{"compound": "InAlSbAs", "space_group": "R3m", "method": "PET-OMat-S (machine-learned potential)", "cell volume per atom [Å^3/atom]": 29.9}
{"compound": "SiSb3", "space_group": "R-3m", "method": "PET-MAD-S 1.6 (machine-learned potential)", "cell volume per atom [Å^3/atom]": 28.7}
{"compound": "In2GeS", "space_group": "Pmn2_1", "system": "1.5 GPa", "method": "r²SCAN", "cell volume per atom [Å^3/atom]": 27.1}
{"compound": "CsAuO", "space_group": "I4/mmm", "method": "GGA-PBEsol", "cell volume per atom [Å^3/atom]": 26.1, "lab value": "volume = 26.54 Å³/atom (diffraction)"}
{"compound": "BaRhSi", "space_group": "P2_13", "method": "GGA-PBEsol", "cell volume per atom [Å^3/atom]": 23.6}
{"compound": "Ti2NbSiGe5", "space_group": "C2", "method": "GGA-PBEsol", "cell volume per atom [Å^3/atom]": 15.3}
{"compound": "Sc3TiSn2N2", "space_group": "P3m1", "system": "(0001) in-plane biaxial strain of -0.8%", "method": "GGA-PBEsol", "cell volume per atom [Å^3/atom]": 15.6}
{"compound": "MoAl12", "space_group": "Im-3", "method": "revTPSS", "cell volume per atom [Å^3/atom]": 16.4}
{"compound": "Sr3GeO", "space_group": "Pnma", "system": "at 4 GPa", "method": "PET-OMat-S+D3(BJ) (machine-learned potential)", "cell volume per atom [Å^3/atom]": 23.7, "lab value": "Sr3GeO (Pnma) at ambient pressure: volume = 25.73 Å³/atom (diffraction)"}
{"compound": "Ti4IrNi3", "space_group": "R-3m", "system": "(0001) in-plane biaxial strain of -1.6%", "method": "PET-OMat-S (machine-learned potential)", "cell volume per atom [Å^3/atom]": 13.8}
{"compound": "Ni2In", "space_group": "Cmcm", "method": "r²SCAN", "cell volume per atom [Å^3/atom]": 13.5, "lab value": "Ni2In (P63/mmc): volume = 12.97 Å³/atom (diffraction)"}
{"compound": "BaMoS4", "space_group": "I4_1/a", "system": "(001) in-plane biaxial strain of +1.6%", "method": "GGA-PBEsol", "cell volume per atom [Å^3/atom]": 27.7}